Calculated properties

DFT-PBEsol run on Cd5Se2Te3 [Cm], Cd_Te[0] center (site 3 of 3), 30-atom supercell finished: average outward breathing displacement of the defect's nearest neighbours = -0.115 Å, maximum host-atom displacement = 0.982 Å
PBE+D3(BJ) run on CGa2S [R3m], V_Ga[0] center (4-fold site), 28-atom cell, chemical potentials of the pure elements (remark: doubtful: it includes the strain energy of another functional's geometry) finished: energy of formation = 2.86 eV
DFT-r2SCAN run on (110) rock salt ClK surface, 8.8 Å thick finished: ionization potential (IP) = 6.09 eV [measured: ClK (Fm-3m): ionisation energy = 8.6 eV (slow-electron absorption)]
PBE+D3(BJ) run on TaMo2SnSe8 (tantalum molybdenum tin selenide) [P-6m2] finished: density of states within about 0.4 eV of the Fermi energy = 0.371 states/eV per atom
DFT-r2SCAN run on As3B12BiP6Sb2 [Pm], V_B[0] center (site 4 of 9), 24-atom cell, chemical potentials of the pure elements finished: energy of formation = 1.40 eV
DFT-PBE run on W5MoN6 (tungsten molybdenum nitride) [Pmm2], V_N[0] center (site 3 of 4), 24-atom supercell finished: density of states within about 0.4 eV of the Fermi energy = 0.461 states/eV per atom
revTPSS run on shcherbinaite (O5V2), (010) surface plane, 17.5 Å thick (remark: doubtful: it includes the strain energy of another functional's geometry) finished: specific surface energy = 0.62 J/m^2
PET-OMat-S (machine-learned potential) run on CeCo2Si2 (cerium cobalt silicide) [I4/mmm], (100) surface plane, 5.8 Å thick finished: specific surface energy = 1.78 J/m^2
WC run on InGaAl2O6 [R3] finished: calculated largest gap near E_F = 2.812 eV, calculated E_gap (HOMO-LUMO) = 2.812 eV
DFT-PBE run on (010) AsIn4P2Sb surface [Cm], 4.4 Å thick finished: specific surface energy = 0.36 J/m^2
DFT-PBEsol run on BaAg2S2 (barium silver sulfide) [P-3m1], (10-11) surface plane, 13.5 Å thick (remark: doubtful: it includes the strain energy of another functional's geometry) finished: specific surface energy = 0.61 J/m^2
DFT-r2SCAN run on pyrite-type P2Si finished: density of states within about 0.4 eV of the Fermi energy = 0.099 states/eV per atom